According to r2SCAN meta-GGA, Ti7Fe9Al2 in P-3m1 has a calculated E_gap of 0.00 eV.
According to HSE06 hybrid DFT, ordered Ba0.5Ca0.5SO4 in #164 has a calculated E_gap of 7.19 eV.
At the an optimally tuned hybrid with spin-orbit coupling level, CuRb2S4Ta in #22 shows a calculated E_gap of 3.91 eV.
According to r²SCAN+rVV10, Cl3Sc in #148 has a calculated E_gap of 4.09 eV.
According to r2SCAN meta-GGA, DyRh3IrPb in R3m (remark: 4f levels left out) has a calculated E_gap of 0.00 eV.
At the DFT (PBE) level, zinc-blende ILi shows a calculated E_gap of 4.38 eV. As measured, ILi (Fm-3m) has a band gap of 5.9 eV.
According to DFT (PBE), FeNbO4 in C2/m has a calculated E_gap of 0.91 eV. Experimentally, FeNbO4 (alloy, Pbcn) has a band gap of 2.08 eV (photoelectrochemical spectral response).
According to HSE06 hybrid DFT, ErS2Tl in #166 (remark: 4f levels left out) has a calculated E_gap of 1.82 eV.
According to HSE06 hybrid DFT, Si in P42/ncm has a calculated E_gap of 1.38 eV. In the lab, Si (adamantine, Fd-3m) shows a band gap of 1.12 eV (300 K).
At the r²SCAN+U+rVV10 level, F5Fr2Mn in #36 shows a calculated E_gap of 1.99 eV.
According to HSE06 hybrid DFT, O4SbSc in #119 has a calculated E_gap of 4.56 eV.
According to HSE06 hybrid DFT, Mn3Rb2Se4 in #72 has a calculated E_gap of 3.28 eV.
According to HSE06 hybrid DFT, B14Se5 in #1 has a calculated E_gap of 0.94 eV.
According to HSE06 hybrid DFT, GeLi2O4Sr in #7 has a calculated E_gap of 5.31 eV.
At the HSE06 hybrid DFT level, AsTe5W3 in #12 shows a calculated E_gap of 0.00 eV.
According to r2SCAN meta-GGA, L21 Cu2InY has a calculated E_gap of 0.00 eV.